formula	space group	case	theory	remark	cell volume per atom [Å^3/atom]	experiment
monoclinic AgCuO2	C2/m	-	MACE-MPA-0 (machine-learned potential)	doubtful: it relaxed to a cell whose proportions differ from the given one's by over 8%	13.3	AgCuO2 (R-3m): volume = 12.39 Å³/atom (diffraction)
trigonal Zn2In3	P-3m1	-	MACE-MPA-0 (machine-learned potential)	doubtful: it relaxed to a cell whose proportions differ from the given one's by over 8%	23.8	-
tetragonal Al2TeSe4	I4/m	uniaxially strained by -3% along [110]	PET-OMAD-S (machine-learned potential)	-	24.5	-
trigonal CuAg	P-3m1	-	DFT-r2SCAN	-	14.6	-
rhombohedral BaSr2La4O9	R3	-	DFT-PBEsol	-	18.5	-
tetragonal CuAuSn	I4/mmm	-	optB88-vdW	-	19.1	-
rhombohedral TiNBr	R-3m	-	rVV10	-	16.6	TiNBr (Pmmn): volume = 18.26 Å³/atom (diffraction)
orthorhombic MgNb2O5	Cmcm	-	DFT-r2SCAN	-	12.4	-
rhombohedral Ta5Nb2	R-3m	-	PET-OMAD-S (machine-learned potential)	-	17.6	-
tetragonal ScAlN2	P-4m2	at p = 4.5 GPa	SCAN	-	12.0	-
delafossite AgInO2	R-3m	-1% uniaxial strain along [11-20]	DFT-PBEsol	-	14.6	unstrained AgInO2 (R-3m): volume = 14.63 Å³/atom (diffraction)
La3YC8	Immm	-	DFT-r2SCAN	-	16.4	-
monoclinic Ga4TeSeS2	Cm	-	rVV10	-	26.0	-
rhombohedral Cs2PbSeSO8	R3m	-	DFT-PBEsol	-	17.1	-
chalcopyrite AgGaTe2	-	-	DFT-r2SCAN	-	30.7	volume = 29.51 Å³/atom (diffraction)
B2 LuZn	-	-	PET-OMat-S (machine-learned potential)	-	21.3	volume = 21.27 Å³/atom (diffraction)